## AgCdN (space group P63/mmc)
PBEsol results
lowest zone-center optical phonon frequency (negative if imaginary): -140.8 cm^-1

## α-quartz silica (space group P3_221, No. 154)
PBEsol results
computed energy gap: 5.70 eV
observed: band gap = 8.9 eV (hexagonal, direct)

## Ti2Si4C5 (space group R-3m, No. 166)
rVV10 results
length of lattice vector a: 3.065 Å
lattice parameter c: 44.71 Å
mass density: 3.672 g/cc
average nearest-neighbor distance ⟨d_NN⟩: 1.959 Å

## InTe (space group P63/mmc)
LDA results
volume per atom: 33.6 A^3/atom
observed: InTe (Fm-3m): volume = 29.22 Å³/atom (diffraction)

## WMoAl10 (space group P312, No. 149), +1% uniaxial deformation along [1-100]
PET-MAD-S 1.6 (machine-learned potential) results
strain energy: 0.858 meV atom⁻¹
uniaxial tensile stress (negative in compression): 1.818 GPa

## TiNbCo4 (space group F-43m), -0.75% biaxial strain in the (001) plane
LDA results
DOS within ~0.2 eV of E_F: 1.584 states/eV per atom
maximum local spin moment: 0.000 Bohr magnetons

## CdCl2-type nickel iodide
rev-vdW-DF2 results
remark: not the ground state
mass density: 5.989 g/cc
average nearest-neighbor distance ⟨d_NN⟩: 2.721 Å
length of lattice vector a: 3.918 Å
lattice parameter c: 19.56 Å
mean I-site bond distance (CN = 3): 2.721 Å
observed: density = 5.834 g/cm³ (hexagonal), a = 3.922, c = 19.808 Å (rhombohedral R-3m layered, 300 K, hexagonal setting, neutron diffraction)

## RuO4 (space group C2/c), at 6 GPa
vdW-DF-C09 results
m_e*: 1.74 m_0

## HfSSe (space group P3m1, No. 156)
optB88-vdW results
volume per atom: 24.0 A^3/atom

## 2H-silicon carbide (space group P6_3mc, No. 186), -1.5% equibiaxial strain in (0001)
CHGNet 0.3.0 (machine-learned potential) results
volume per atom: 10.3 A^3/atom
observed: unstrained SiC (P63mc): volume = 10.34 Å³/atom (diffraction)

## PdAuSn8 (space group C222)
revPBE results
ΔE_f: -0.10 eV per atom

## Ni2Au2CdGe (space group P-6m2), on the lattice of Ni2Cu2CdGe
PBE results
DOS within ~0.2 eV of E_F: 0.498 states/eV per atom

## magnesium sulfide (MgS) (space group P3m1, No. 156), -1% equibiaxial strain in (0001)
HSE06@PBE results
computed energy gap: 4.40 eV

## SnHf2MoS8 (space group P3m1, No. 156)
MS2 results
remark: doubtful: it includes the strain energy of another functional's geometry
ΔE_f: -1.05 eV per atom

## NiRu (space group P4/mmm, No. 123), at the lattice parameters of NiCu
LDA results
remark: without LO-TO splitting
ω_max(Γ): 332 cm^-1

## Li2SnN2 (space group P-3m1, No. 164), +0.5% uniaxial deformation along [0001]
PBE results
computed energy gap: 2.07 eV

## SrAl2TiO6 (space group R32, No. 155), at 7.5 gigapascals
GW (G0W0 from PBE) results
computed smallest valence-to-conduction band gap at the same k-point: 3.461 eV

## SnGe5Se2Te4 (space group Cm)
PET-OMat-S (machine-learned potential) results
bulk modulus: 30 GPa

## PbZnSeTe (space group R3m, No. 160)
PBEsol results
ΔE_f: -0.32 eV per atom

## TiSiC2 (space group R3m, No. 160)
r2SCAN results
remark: without LO-TO splitting
ω_max(Γ): 767 cm^-1

## Ba4HfZrTi2O12 (space group Amm2, No. 38)
r2SCAN results
remark: doubtful
m_e*: 0.89 m_0

## Hf3ZrSe8 (space group Amm2, No. 38)
PBEsol results
mass density: 7.560 g/cc
average nearest-neighbor distance ⟨d_NN⟩: 2.652 Å
length of lattice vector a: 4.570 Å
length of lattice vector b: 9.117 Å
lattice parameter c: 13.27 Å
mean Se-site bond distance (CN = 2): 2.654 Å

## CdZnTe2 (space group P3m1), -0.75% uniaxial strain along [11-20]
PET-MAD-S 1.6 (machine-learned potential) results
remark: without LO-TO splitting
ω_max(Γ): 175 cm^-1

## MgCd4O5 (space group I-4, No. 82)
PBEsol results
volume per atom: 15.3 A^3/atom

## Pt2GeSi (space group Pmc2_1, No. 26), +1% equibiaxial strain in (001)
PET-OMat-S (machine-learned potential) results
volume per atom: 16.2 A^3/atom

## AuFeOTe (space group Cmme, No. 67), -2.25% equibiaxial strain in (001)
PBE results
remark: doubtful: the average over energy may be far from the value at the Fermi level itself, and can even change the other way
DOS within ~0.4 eV of E_F: 0.726 states/eV per atom

## Ta3VS10 (space group Amm2, No. 38)
AM05 results
volume per atom: 27.6 A^3/atom

## AgLiTa2O6 (space group Cmmm)
MACE-MPA-0+D3(BJ) (machine-learned potential) results
ΔE_f: -2.48 eV per atom

## InGa3Se3S (space group P3m1)
PET-MAD-S 1.6+D3(BJ) (machine-learned potential) results
arithmetic mean of the Voigt and Reuss shear moduli: 19.67 GPa
Hill-averaged Young's modulus: 49.36 GPa
C11: 92.98 GPa
C12: 26.95 GPa
C13: 11.94 GPa
C33: 42.10 GPa

## C54 titanium disilicide (space group Fddd, No. 70), +1% uniaxial deformation along [010]
PBEsol results
longest Si bond length in the first coordination shell: 2.782 Å
mean lateral strain ε_lat: -0.061 %

## RuIrNiCu (space group Pmm2), -0.5% uniaxial strain along [100]
PET-OMat-S (machine-learned potential) results
strain energy: 0.336 meV atom⁻¹
uniaxial tensile stress (negative in compression): -1.682 GPa

## K3ClBr2 (space group P-6m2, No. 187), P-6m2-ordered, unlike-pair fraction 19%
PET-OMAD-S (machine-learned potential) results
volume per atom: 33.6 A^3/atom